Crystal  Space group  Case  measured  Method  Volume [A^3/atom]
ordered Ta0.5Nb0.5V2  F-43m, No. 216  -  -  SevenNet-l3i5 (machine-learned potential)  15.3
Pd2AlCu  P4/mmm, No. 123  1 + 1 superlattice  -  r²SCAN  13.6
YLuGe2  Pmma, No. 51  1 + 1 superlattice  -  SevenNet-0 (machine-learned potential)  22.3
Mg3Cd3SeSTe4  Cm, No. 8  1 + 1 superlattice  -  HSE06  31.2
ordered Hf0.5Zr0.5Nb  Cmm2, No. 35  -  -  HSE06  20.3
HfZrW2Si2  Fmm2, No. 42  -  -  PET-OMat-S (machine-learned potential)  16.3
YNi2Ge2  P4/nmm, No. 129  -  -  HSE12s  15.7
Y2MnRh2  Immm, No. 71  -  -  PBEsol  19.3
V4Mo2MnFe  Pmm2, No. 25  -  -  HSE06  12.8
Ti2CuAl2  I4mm, No. 107  -  -  GAM  15.1
TaVMo2Mn2Ge2  P-4m2, No. 115  1 + 1 superlattice  -  PBEsol  13.8
ordered Mg0.5Cd0.5Se  C2/m, No. 12  -  -  r²SCAN  21.8
CrW3  Immm  -  -  PBEsol  14.7
La2Ni2SnSiN2  P21/m, No. 11  2 + 2 superlattice  -  r²SCAN  16.8
HfZrTi2Ge8  Pmm2, No. 25  1 + 1 superlattice  -  PET-MAD-S 1.6 (machine-learned potential)  17.0
Ni3Cu  C2/m  -  -  PBEsol  10.6
TaTiNb4Mo6  Cmmm, No. 65  2 + 2 superlattice  -  PBEsol  16.1
MnCu4ZnIn2  P4/mmm, No. 123  -  -  PBEsol  14.2
B2 CoAl  -  -  -  PBEsol  11.2
ZrIr2Sn  Cmcm, No. 63  -  -  PBEsol  17.7
SrCaAg2As2  P-3m1, No. 164  -  -  r²SCAN  23.6
Hf2RuRh  P4/mmm, No. 123  2 + 2 superlattice  -  PBEsol  16.8
rock-salt HfN  -  -  volume 11.53 Å³/atom (diffraction)  PET-OMat-S (machine-learned potential)  11.6
Zn4TeSSe2  I-4, No. 82  1 + 1 superlattice  -  Stillinger-Weber (force field)  23.5